1. PdMn<sub>3</sub>(212) slab (space group P-4m2, no. 115): r2SCAN γ<sub>surf</sub> 1.75 J/m²
2. Ba2Ni2PdO5 (space group I-4m2): HSE06 theoretical band gap 2.43 eV
3. La6FeRu (space group P21/m): r2SCAN rigidity modulus 14 GPa, E-modulus 37 GPa
4. Cu<sub>2</sub>W<sub>5</sub>V<sub>3</sub> (space group P-1, no. 2): r2SCAN cell volume per atom 14.3 Å3/atom
5. BiAl3Te3 (space group R-3m): HSE06 theoretical min. direct gap 1.48 eV
6. Fe<sub>2</sub>O<sub>5</sub> (space group I422, no. 97): HSE06 average altermagnetic spin splitting (HSE06) 0.076 eV
7. NbRuSr<sub>2</sub>O<sub>6</sub> (space group I4<sub>1</sub>22, no. 98): SCAN heat of formation -2.70 eV/atom
8. Fe<sub>4</sub>TaHf (space group F-43m, no. 216), double counting: fixed, bands: r2scan, kelvin: 600: r2SCAN+DMFT at 600 K with a fixed double counting proportion of states on the magnetic ions at the poorer edge of the DMFT band gap, defined as 0 if the gap is absent or set by a broad band 0.00 %
9. TiCaC (space group P4/nmm, no. 129): r2SCAN cell volume per atom 20.9 Å3/atom
10. Ti6CrTe (space group Pm-3): r2SCAN theoretical band gap 0.00 eV
11. Y2CuO4 (space group Cmce): spin-polarised G₀W₀@HSE06 (with r2SCAN+U's spin-orbit coupling added) CBM spin splitting (G0W0+SOC, HSE06 starting point) 0.00 eV, fundamental gap from one-shot GW on top of HSE06 including spin–orbit effects 3.74 eV, E(lowest empty d) − E<sub>CBM</sub> (G₀W₀/HSE06 + SOC) 0.00 eV
12. LiMgGeOsO<sub>6</sub> (space group Pnn2, no. 34): r2SCAN heat of formation -1.88 eV/atom
13. Co<sub>2</sub>Mn<sub>2</sub>LiSb<sub>2</sub> (space group P-4m2, no. 115): r2SCAN net magnetic moment μ 1.00 μB/atom
14. Sn<sub>3</sub>In<sub>4</sub>O<sub>12</sub> (space group R3, no. 146): r2SCAN heat of formation -1.79 eV/atom
15. calcium dichloride (space group Fm-3m, no. 225): r2SCAN, without spin-orbit coupling, at 300 K electron density-of-states effective mass 1.75 m_e, density of states effective mass of holes m<sub>dh</sub> 3.48 m_e
16. WSr<sub>3</sub>Te<sub>5</sub> (space group I-4, no. 82): r2SCAN heat of formation -1.14 eV/atom
17. Mo<sub>6</sub>YSe<sub>8</sub> (space group R-3, no. 148): r2SCAN crystal density 6.97 g/cm^3, energy above the lowest-energy combination of other phases 13 meV/atom, atomisation energy per atom 4.71 eV/atom, D(E<sub>F</sub>) 0.50 per eV per atom
18. AlIrO3 (space group C2/m): r2SCAN net magnetic moment μ 0.00 μB/atom
19. lanthanum gallium oxide (space group P4/mbm, no. 127): r2SCAN cell volume per atom 11.8 Å3/atom [experimental value: LaGaO3 (Pnma): volume = 11.74 Å³/atom (diffraction)]
20. In<sub>3</sub>Y<sub>2</sub>N<sub>5</sub> (space group P6<sub>3</sub>/mmc, no. 194): r2SCAN net magnetic moment μ 0.00 μB/atom
21. Ga2SeS (space group R3m): r2SCAN+rVV10 net magnetic moment μ 0.00 μB/atom
22. GaZnIrSc (space group F-43m, no. 216): r2SCAN net magnetic moment μ 0.00 μB/atom
23. BeCaO<sub>2</sub> (space group I-42d, no. 122): r2SCAN rigidity modulus 56 GPa, E-modulus 149 GPa
24. Zr2WN4 (space group P-1): HSE06 heat of formation -1.21 eV/atom
25. CsFeO2 (space group P21): r2SCAN+U rigidity modulus 21 GPa, E-modulus 54 GPa
26. VPbCsSe<sub>4</sub> (space group P2<sub>1</sub>2<sub>1</sub>2<sub>1</sub>, no. 19): r2SCAN+rVV10 heat of formation -0.94 eV/atom
27. GaFeTi (space group Pnma, no. 62): r2SCAN maximum local moment m<sub>max</sub> 2.49 Bohr magnetons, spontaneous magnetization 0.47 T, unsigned degree of spin polarisation at E<sub>F</sub> 3 %, lowest energy among non-FM spin configurations, referenced to FM 21.4 meV per magnetic atom
28. Pd<sub>2</sub>Ti<sub>4</sub>La (space group P4<sub>2</sub>/mnm, no. 136): r2SCAN maximum local moment m<sub>max</sub> 0.48 Bohr magnetons, spontaneous magnetization 0.00 T, unsigned degree of spin polarisation at E<sub>F</sub> 0.00 %, lowest energy among non-FM spin configurations, referenced to FM -16 meV per magnetic atom
29. Be<sub>6</sub>SiC<sub>4</sub> (space group P-4m2, no. 115): HSE06 theoretical min. direct gap 1.79 eV
30. RuCoVTiAs<sub>2</sub> (space group P2<sub>1</sub>/m, no. 11), double counting: fixed, bands: pbesol, kelvin: 600: PBEsol+DMFT at 600 K with a fixed double counting, paramagnetic band gap of the paramagnetic state from DMFT 0.0 eV, m*/m<sub>DFT</sub> from DMFT 1.75, γ per formula unit (DMFT) 20.5 mJ/(mol K²), DMFT long-time local moment along one axis in the paramagnetic state, maximum over sites 0.95 Bohr magnetons, highest DMFT-calculated instantaneous local moment along the quantization axis 2.13 Bohr magnetons
31. Al<sub>2</sub>ZnGeSe<sub>6</sub> (space group P-4, no. 81): r2SCAN+rVV10 heat of formation -0.77 eV/atom
32. Ge<sub>3</sub>MoN<sub>4</sub> (space group P6<sub>3</sub>, no. 173): r2SCAN net magnetic moment μ 0.00 μB/atom